Calculated properties

We ran DD-RSH-CAM on trigonal calcium magnesium nitride (space group P-3m1, #164) and found that its calculated E$_{g}$^dir − E$_{g}$ (DD-RSH-CAM) is 0.00 eV.
Experiment gives InCuSeS (alloy, I-42d) a band gap of 1.2 eV. When monoclinic InCuSeS (space group Cc, #9) is calculated with DD-RSH-CAM with spin-orbit coupling, the calculated band-gap energy is 1.33 eV.
When TlGdMo2O8 (space group Pbcn) is calculated with r2SCAN+U, the volume per atom is 16.2 Å^3/atom.
When orthorhombic Hf$_{2}$YN$_{2}$ (space group Immm, #71) is calculated with the Boltzmann equation for a metal (r2SCAN, scaled by Ziman's formula, with PBEsol's spin-orbit correction), the r2SCAN Ziman electron-phonon resistivity at 77 K, SOC-corrected where applicable is 4.00 μΩ-cm.